First-principles data

## θ-alumina, negative charge carriers (e⁻)
r2SCAN with spin–orbit coupling results
maximum power factor divided by relaxation time at 300 K: 2.6 ×10¹⁰ W/(m K² s)
maximum power factor divided by relaxation time at 600 K: 7.2 ×10¹⁰ W/(m K² s)
maximum power factor divided by relaxation time at 900 K: 13 ×10¹⁰ W/(m K² s)

## SiPN3 [Cc]
DFT (r2SCAN) results
remark: signs depend on the cell's orientation
d31: 0.2 pC/N
d32: -1.1 pC/N
d33: -0.1 pC/N
d35: 0.2 pC/N

## C8H12FeK2N12 [R-3]
r2SCAN+rVV10 results
average K vibrational frequency ω_av: 118 1/cm
average Fe vibrational frequency ω_av: 347 1/cm
average C vibrational frequency ω_av: 803 1/cm
average N vibrational frequency ω_av: 572 1/cm
average H vibrational frequency ω_av: 1694 1/cm

## BaGa2SiS6 [P1], electrons
HSE06 with spin–orbit coupling results
peak τ-scaled power factor σS²/τ at 300 K under the constraint abs(S) ≥ 100 μV K⁻¹: 3.2 ×10¹⁰ W/(m K² s)
peak τ-scaled power factor σS²/τ at 600 K under the constraint abs(S) ≥ 100 μV K⁻¹: 18 ×10¹⁰ W/(m K² s)

## tetragonal IrRhScSi2 [I-4m2]
PBEsol with spin–orbit coupling results
ρ(300 K): 19.0 uOhm cm

## cubic Ba2H6Os [Fm-3m], negative charge carriers (e⁻)
r2SCAN with spin–orbit coupling results
Seebeck coefficient (1e+18 cm⁻³ doping, 300 K): -712 uV/K
Seebeck coefficient (1e+19 cm⁻³ doping, 300 K): -514 uV/K
Seebeck coefficient (1e+20 cm⁻³ doping, 300 K): -315 uV/K
Seebeck coefficient (1e+21 cm⁻³ doping, 300 K): -114 uV/K

## half-Heusler GePtTi [F-43m]
DFT (r2SCAN) results
remark: signs depend on the cell's orientation
NLO coefficient d14: -13.0 pm/V

## CaAg2SiS4 [I222]
DFT (r2SCAN) results
powder SHG coefficient: 1.99 pm/V
max. d_SHG (all polarizations parallel): 2.72 pm/V
Miller δ: 0.016 pm/V

## orthorhombic BaO4Tm2 [Pnma], at T = 300 K
DFT (r2SCAN) results
median mean free path (MFP) of heat-conducting phonons: 43 nm
median velocity of the phonons responsible for heat conduction: 2.5 km/s
median phonon scattering time for heat-carrying modes: 15 ps

## hexagonal calcium oxide (CaO) [P63/mmc], at T = 300 K
DFT (r2SCAN) results
phonon thermal conductivity (κ_ph): 14 W/m-K
phonon thermal conductivity of the isotopically pure crystal: 14 W/m-K
phonon thermal conductivity κ_ph in grains of size 100 nm: 10 W/m-K
lattice heat diffusivity: 5.4 mm²/s
volumetric heat capacity at constant volume: 2.52 MJ/(m³ K)
heat-capacity-weighted anharmonic phonon linewidth as a percentage of frequency: 1.6
measured: CaO (Fm-3m): thermal conductivity = 27 W/(m K) (300 K)

## orthorhombic FGeO4P [Pnma]
DFT (r2SCAN) results
electron Fröhlich parameter α_e: 2.20
polaronic binding energy of a conduction electron: 173 meV
electron polaron mass: 0.77 m0
effective LO phonon energy ħω_LO: 76 meV

## Rh2O3(II)-type gallium oxide
DFT (r2SCAN) results
relative change in cell parameter a (%) for a relative volume change of 1%: 0.36
Δb/b (%) per 1% ΔV/V: 0.30
Δc/c_0 in percent at a ΔV/V_0 of 1%: 0.34